Computed values

LDA predicts that Li4OCl2 (I4/mmm, No. 139) has a volume of 12.3 Å³/atom.
PBEsol gives Rh2PtCoAl4 (R-3m, No. 166) a ΔHf of -0.90 eV/atom.
PET-OMAD-S (machine-learned potential) predicts that CsCaAs (P4/nmm, No. 129) has a bulk modulus of 22 GPa.
r2SCAN predicts that Ba2O5I (C2) (on the lattice of Sr2O5I) has a mean density of states in a window of roughly ±0.2 eV centred on EF of 0.495 states/eV per atom.
PET-OMAD-S (machine-learned potential) predicts that ScYN2 (Cmmm, No. 65) has a volume of 12.8 Å³/atom.
r2SCAN predicts that ScTlGeF6 (P312, No. 149) (remark: doubtful) has a CBM effective mass of 2.03 m₀.
PBEsol predicts that Zn5S4Te (R3m) has a C33 of 133.8 GPa, a C44 of 25.90 GPa, a ν (Hill average) of 0.305, a polycrystalline longitudinal sound velocity of 4.907 km s⁻¹, a polycrystalline transverse sound velocity of 2.600 km s⁻¹ and an elastic Debye temperature θD of 314.4 K.
SCAN+rVV10 predicts that TiSnS3Te (P3m1, No. 156) has a mean density of states in a window of roughly ±0.2 eV centred on EF of 0.575 states/eV per atom.
HSE06 gives L21 MnCo2Si ((001) biaxial strain, ε = -1%) (remark: without LO-TO splitting) a highest Γ-point phonon frequency of 324 cm^-1.
PBEsol gives InScGe2O7 (C2) a volume of 12.7 Å³/atom.
GFN1-xTB (tight binding) gives Pb2SeTe (Pmm2, No. 25) (+0.8% uniaxial strain parallel to [010]) a lowest zone-centre optic mode frequency (negative when imaginary) of -41.68 cm^-1.
PBEsol predicts that Ag (-2% uniaxial strain parallel to [110]) has a volume of 16.6 Å³/atom. As measured, unstrained Ag (Fm-3m) has a volume of 17.05 Å³/atom (293 K, diffraction).
evGW@r2SCAN predicts that BeCd2SeTe2 (Imm2) has a computed bandgap energy of 2.16 eV.
PBEsol predicts that Ti3CuAl2 (P3m1, No. 156) (remark: without LO-TO splitting) has a highest Γ-point phonon frequency of 343 cm^-1.
HSE06 predicts that YZn3As3 (P63/mmc, No. 194) has a ΔHf of -0.70 eV/atom.
r2SCAN predicts that Rb2MnCl4Br2 (I4/mmm) (remark: without LO-TO splitting) has a highest Γ-point phonon frequency of 343 cm^-1.